Computed values

At the GGA-PBEsol level, ordered TiGe0.4Si0.6 (space group P2/m) (under 1.5 GPa) (remark: doubtful) shows a density of states within about 0.2 eV of the Fermi level of 0.549 states/eV per atom.
At the AM05 level, Mg2TlAl2 (space group P2/m) (remark: doubtful) shows a density of states within about 0.2 eV of the Fermi level of 0.352 states/eV per atom.
According to GGA-PBEsol, Sn2Pb7Si (space group Cm) has a density of states within about 0.2 eV of the Fermi level of 0.218 states/eV per atom.
According to r2SCAN meta-GGA, YZr2N3 (space group I4/mmm) has a density of states within about 0.2 eV of the Fermi level of 0.259 states/eV per atom.
At the r2SCAN-L level, Fe5Ga2Si (space group I4/mmm) (+1.5% biaxial strain in the (001) plane) shows a density of states within about 0.2 eV of the Fermi level of 0.675 states/eV per atom, a spin polarisation near the Fermi level of 58.81 % and a largest spin moment on one atom of 2.169 μB.
According to r2SCAN meta-GGA, Hf2MoCd (space group P4/mmm) has a density of states within about 0.2 eV of the Fermi level of 0.685 states/eV per atom, a mean Fermi velocity of 3.942 10⁵ m/s, a shear modulus (Hill average) of 50.74 GPa, a Young's modulus (Hill average) of 133.9 GPa, an elastic constant C11 of 215.3 GPa and an elastic constant C12 of 98.45 GPa.
At the rev-vdW-DF2 level, YFeI (space group P-3m1) (lattice fixed to that of YGaI) shows a density of states within about 0.2 eV of the Fermi level of 0.418 states/eV per atom, a spin polarisation near the Fermi level of -64.42 % and a largest spin moment on one atom of 1.427 μB.
According to r2SCAN meta-GGA, Cr2AlC MAX phase has a density of states within about 0.2 eV of the Fermi level of 0.729 states/eV per atom, a shear modulus (Hill average) of 151.6 GPa, a Young's modulus (Hill average) of 364.9 GPa, an elastic constant C11 of 405.3 GPa, an elastic constant C12 of 92.63 GPa and an elastic constant C13 of 114.9 GPa. In experiments on it, the shear modulus is 105 GPa (polycrystal, ultrasonic speeds of sound) and the Young's modulus is 288 GPa (sample of density 5.1 g/cm3).
According to DFT-LDA, TiCr5Ga2 (space group P-4m2) (+3% uniaxial strain parallel to [100]) has a density of states within about 0.2 eV of the Fermi level of 0.816 states/eV per atom.
At the r2SCAN meta-GGA level, Ni7Ga (space group I4/mmm) shows a density of states within about 0.2 eV of the Fermi level of 0.965 states/eV per atom, a spin polarisation near the Fermi level of -58.96 % and a largest spin moment on one atom of 0.767 μB.
According to r2SCAN-L, Ru2RhNi2Pt5 (space group R-3m) has a density of states within about 0.2 eV of the Fermi level of 1.529 states/eV per atom.
At the r2SCAN meta-GGA level, Pd3Si4 (space group C2/m) (+2% biaxial strain in (001), no Poisson relaxation) shows a density of states within about 0.2 eV of the Fermi level of 0.337 states/eV per atom and a mean in-plane stress, positive in tension of 5.544 GPa.